First-principles data

chalcostibite copper antimony disulphide (+2.4% uniaxial strain along [100]) was studied in PBEsol (remark: without LO-TO splitting), where its ω_max(Γ) equals 338 cm-1. In the lab, CuSbS2 (orthorhombic chalcostibite, Pnma) shows a highest zone-centre phonon of 332 cm⁻¹ (film, Raman spectroscopy).
the Ti-Mo compound Ti3Mo2 (space group R-3m) was studied in HSE06 (remark: without LO-TO splitting), where its ω_max(Γ) equals 260 cm-1.
Within r2SCAN, BaSrCdAs2 (barium strontium cadmium arsenide) (space group Cmc21) (-3% biaxial strain in the (001) plane, other dimensions held) (remark: without LO-TO splitting) is found to have an ω_max(Γ) of 196 cm-1.
NbSiC (space group P4/nmm) was studied in PBEsol (remark: without LO-TO splitting), where its ω_max(Γ) equals 736 cm-1.
MnB4 (space group Pnnm) was studied in SevenNet-0 (machine-learned potential) (remark: without LO-TO splitting), where its ω_max(Γ) equals 1054 cm-1.
AgCdSeF (space group P4/nmm) was studied in SevenNet-0 (machine-learned potential) (remark: without LO-TO splitting), where its ω_max(Γ) equals 264 cm-1.
Sr2Lu2Cu2Se3S3 (space group Cm) (+1.5% uniaxial strain along [010]) was studied in r2SCAN (remark: without LO-TO splitting), where its ω_max(Γ) equals 287 cm-1.
CaLaRu2Sn2 (space group P4mm) (+3% biaxial strain in the (001) plane) was studied in r2SCAN (remark: without LO-TO splitting), where its ω_max(Γ) equals 192 cm-1.
the Ta-W compound TaW5 (space group Cmmm) (at 1.5 GPa) was studied in HSE06 (remark: without LO-TO splitting), where its ω_max(Γ) equals 231 cm-1.
Within r2SCAN, MoRu2Ni2 (space group I4mm) (+4.5% shear strain between [001] and [110]) (remark: without LO-TO splitting) is found to have an ω_max(Γ) of 258 cm-1.
ikunolite (Bi4S3) was studied in PBEsol (remark: without LO-TO splitting), where its ω_max(Γ) equals 235 cm-1.
Be5MgS2Te4 (space group P3m1) (+1.5% uniaxial strain along [0001]) was studied in r2SCAN (remark: without LO-TO splitting), where its ω_max(Γ) equals 596 cm-1.
ordered Na0.5Li0.5NbS2 (space group P-3m1) was studied in PBEsol (remark: without LO-TO splitting), where its ω_max(Γ) equals 435 cm-1.
Within MACE-MPA-0 (machine-learned potential), Al3CuAs2S2 (space group P-4m2) (remark: without LO-TO splitting) is found to have an ω_max(Γ) of 392 cm-1.
CuO (space group F-43m) (+2.4% uniaxial strain along [110]) was studied in LDA (remark: without LO-TO splitting), where its ω_max(Γ) equals 386 cm-1. Experiment gives unstrained CuO (monoclinic (tenorite), C2/c) a highest zone-centre phonon of 625 cm⁻¹ (powder, 300 K, Raman spectroscopy).
Within r2SCAN, Cu2CdSiS4 (space group Pmn21) (on the lattice of MnCu2SiS4) (remark: without LO-TO splitting) is found to have an ω_max(Γ) of 541 cm-1.
Within PBEsol, ZnAlAsS (space group R3m) (+2% biaxial strain in the (10-10) plane) (remark: without LO-TO splitting) is found to have an ω_max(Γ) of 387 cm-1.
In2Ga3P2As3 (space group Imm2) (-1% biaxial strain in the (001) plane) was studied in HSE06 (remark: without LO-TO splitting), where its ω_max(Γ) equals 360 cm-1.
Cs2NaTlF6 (cesium sodium thallium fluoride) (space group Fm-3m) was studied in B3LYP (remark: without LO-TO splitting), where its ω_max(Γ) equals 442 cm-1.
Within r2SCAN, SnGe3Si6 (space group I-4m2) (-3% uniaxial strain along [110]) (remark: without LO-TO splitting) is found to have an ω_max(Γ) of 480 cm-1.
Hf2ZrTi3N6 (hafnium zirconium titanium nitride) (space group C2/m) (+1.6% uniaxial strain along [100]) was studied in PET-MAD-S 1.6 (machine-learned potential) (remark: without LO-TO splitting), where its ω_max(Γ) equals 556 cm-1.
ordered Cd0.5Hg0.25Zn0.25Te (space group R3m) was studied in PET-MAD-S 1.6 (machine-learned potential) (remark: without LO-TO splitting), where its ω_max(Γ) equals 182 cm-1.
In3B3As2Sb4 (space group P3m1) was studied in r2SCAN (remark: without LO-TO splitting), where its ω_max(Γ) equals 653 cm-1.
SnMoS4 (tin molybdenum sulfide) (space group Cm) (+4.5% biaxial strain in the (100) plane, other dimensions held) was studied in r²SCAN+rVV10 (remark: without LO-TO splitting), where its ω_max(Γ) equals 368 cm-1.